Simulation summary

With RPBE, we obtain for Al2InScAs4 (No. 123) a theoretical E_gap of 0.0 eV.
With LDA (VWN), we obtain for Cr3C2N (No. 189) ((0001) in-plane biaxial strain of +0.8%) (remark: doubtful) a theoretical E_gap of 0.0 eV.
With HSE06@PBE, we obtain for PbMgSSe (Pmm2) a theoretical E_gap of 0.7 eV.
With HSE06@PBE, we obtain for ZnN4H8Br2 (No. 12) (ε_biax = +2% in the (001) plane, all other strains zero) a theoretical E_gap of 5.6 eV.
Calculations on Ga2AlN3 (No. 36) (+3.6% [010] uniaxial strain, lateral dimensions fixed) with HSE06@PBE yield a theoretical E_gap of 3.7 eV. Measurements on Ga2AlN3 (alloy, P63mc) find a band gap of 4.09 eV (film, photoluminescence peak).
With HSE06@PBE, we obtain for AlIn2N3 (No. 164) (under uniaxial strain of -2.4% in the [11-20] direction) a theoretical E_gap of 1.8 eV.
Calculations on zinc-blende SiGe with HSEsol yield a theoretical E_gap of 1.1 eV. When Si0.5Ge0.5 (alloy, amorphous) is measured, the optical gap is 1.43 eV (film, hydrogenated a-Si,Ge:H, about 50 at.% Ge, magnetron sputtered, Tauc plot).
Calculations on CaBaF2Cl2 (No. 166) (pressurized to 1 GPa) with GLLB-SC yield a theoretical E_gap of 7.5 eV.